Computed values

| Formula | Space group | Case | expt. | Method | Result |
|---|---|---|---|---|---|
| Ge8S3Se2Te3 | C2/m | at 3 GPa | - | r²SCAN | lattice constant a 26.01 Å; cell length b 3.957 Å; c-axis lattice parameter 6.821 Å; D$_{calc}$ 5.788 g/cc; average nearest-neighbour interatomic distance 2.693 Å; shortest Te–X distance (X in the first shell) 2.854 Å |
| V4CoAs | P4/mcc | - | - | GGA-PBE | lattice constant a 5.758 Å; c-axis lattice parameter 4.880 Å |
| Al$_{8}$As$_{3}$P$_{2}$Sb$_{3}$ | P3m1 | - | - | r²SCAN | lattice constant a 4.098 Å; c-axis lattice parameter 27.07 Å; D$_{calc}$ 3.660 g/cc; average nearest-neighbour interatomic distance 2.480 Å; shortest Al–X distance (X in the first shell) 2.378 Å; maximum distance from Al to its first-shell neighbors 2.669 Å |
| trigonal Te | P3$_{2}$21 | - | a = 4.457, c = 5.927 Å (A8, hexagonal, 298 K), density 6.24 g/cm³ (hexagonal-rhombohedral, 293 K) | PBE+D3(BJ) | lattice constant a 4.310 Å; c-axis lattice parameter 5.975 Å; D$_{calc}$ 6.614 g/cc; average nearest-neighbour interatomic distance 2.916 Å; shortest Te–X distance (X in the first shell) 2.916 Å; maximum distance from Te to its first-shell neighbors 2.916 Å |
| Co$_{2}$Ge$_{2}$PdPt | P$\bar{6}$m2 | - | - | GGA-PBE | lattice constant a 4.260 Å; c-axis lattice parameter 5.343 Å; D$_{calc}$ 11.17 g/cc; average nearest-neighbour interatomic distance 2.516 Å |
| C$_{5}$NNb$_{8}$ | Cmmm | -1% (010) biaxial strain | - | DFT-LDA | lattice constant a 6.140 Å; cell length b 8.826 Å; c-axis lattice parameter 6.145 Å; D$_{calc}$ 8.152 g/cc; average nearest-neighbour interatomic distance 2.132 Å; shortest N–X distance (X in the first shell) 2.098 Å |
| Ba$_{3}$O$_{7}$Ti$_{2}$ | Fmm2 | +2% (001) biaxial strain | - | GGA-PBEsol | lattice constant a 5.759 Å; cell length b 21.51 Å; c-axis lattice parameter 5.600 Å; D$_{calc}$ 5.935 g/cc; average nearest-neighbour interatomic distance 2.133 Å; shortest Ti–X distance (X in the first shell) 1.908 Å |
| TaNb2Ru9 | Cmmm | +0.8% biaxial strain in the (100) plane | - | r²SCAN | lattice constant a 5.448 Å; cell length b 16.57 Å; c-axis lattice parameter 3.908 Å; D$_{calc}$ 12.01 g/cc; average nearest-neighbour interatomic distance 2.722 Å; shortest Nb–X distance (X in the first shell) 2.724 Å |
| CNTi$_{2}$ | Pmmn | - | - | GGA-PBEsol | lattice constant a 3.004 Å; cell length b 4.245 Å; c-axis lattice parameter 6.022 Å; D$_{calc}$ 5.266 g/cc; average nearest-neighbour interatomic distance 2.113 Å; shortest N–X distance (X in the first shell) 2.123 Å |
| As$_{3}$BaCo$_{9}$P$_{2}$ | P6$_{3}$/mmc | - | - | GGA-PBE | lattice constant a 6.850 Å; c-axis lattice parameter 10.20 Å |
| Fe2P-type GePt$_{2}$ | - | +0.75% uniaxial deformation along [1$\bar{1}$00] | unstrained GePt2 (Fe2P type, P-62m): a = 6.68, c = 3.53 Å | GGA-PBEsol | lattice constant a 6.816 Å; c-axis lattice parameter 3.423 Å; D$_{calc}$ 16.83 g/cc; average nearest-neighbour interatomic distance 2.488 Å; shortest Pt–X distance (X in the first shell) 2.436 Å; maximum distance from Pt to its first-shell neighbors 2.880 Å |
| Cl$_{3}$FeRb | P6$_{3}$/mmc | +2% (0001) biaxial strain | unstrained Cl3FeRb (P63/mmc): a = 6.99, c = 5.95 Å (4.2 K, neutron powder diffraction) | r²SCAN | lattice constant a 7.256 Å; c-axis lattice parameter 5.840 Å; D$_{calc}$ 3.089 g/cc; average nearest-neighbour interatomic distance 2.710 Å; shortest Cl–X distance (X in the first shell) 2.480 Å; maximum distance from Cl to its first-shell neighbors 2.480 Å |
| CdHgTe$_{3}$Zn | Imm2 | +3% (001) biaxial strain | - | r²SCAN | lattice constant a 4.655 Å; cell length b 4.664 Å; c-axis lattice parameter 18.59 Å; D$_{calc}$ 6.262 g/cc; average nearest-neighbour interatomic distance 2.774 Å; shortest Te–X distance (X in the first shell) 2.703 Å |
| Bi$_{2}$O$_{2}$Se | I4/mmm | - | a = 3.886, c = 12.207 Å (high-resolution X-ray diffraction) | GGA-PBE | lattice constant a 3.927 Å; c-axis lattice parameter 12.40 Å; D$_{calc}$ 9.186 g/cc; average nearest-neighbour interatomic distance 2.538 Å; shortest Se–X distance (X in the first shell) 3.322 Å; maximum distance from Se to its first-shell neighbors 3.927 Å |
| Bi$_{2}$Cu$_{2}$MgO$_{8}$Sr$_{2}$ | I4/mmm | - | - | PBE+D3(BJ) | lattice constant a 3.695 Å; c-axis lattice parameter 30.42 Å; D$_{calc}$ 6.979 g/cc; average nearest-neighbour interatomic distance 2.143 Å; shortest Cu–X distance (X in the first shell) 1.848 Å; maximum distance from Cu to its first-shell neighbors 1.848 Å |
| AlO$_{4}$Ta | C2/m | -3% (001) biaxial strain | AlO4Ta (C2/m): a = 12.135, b = 3.776, c = 6.449 Å (database entry for the structure in Z. Anorg. Allg. Chem. 596, on the paper's own axes); unstrained AlO4Ta (alumotantite, Pbcn): density 7.47 g/cm³ | GGA-PBEsol | lattice constant a 11.80 Å; cell length b 3.672 Å; c-axis lattice parameter 6.571 Å; D$_{calc}$ 6.648 g/cc; average nearest-neighbour interatomic distance 1.833 Å; shortest Ta–X distance (X in the first shell) 1.814 Å |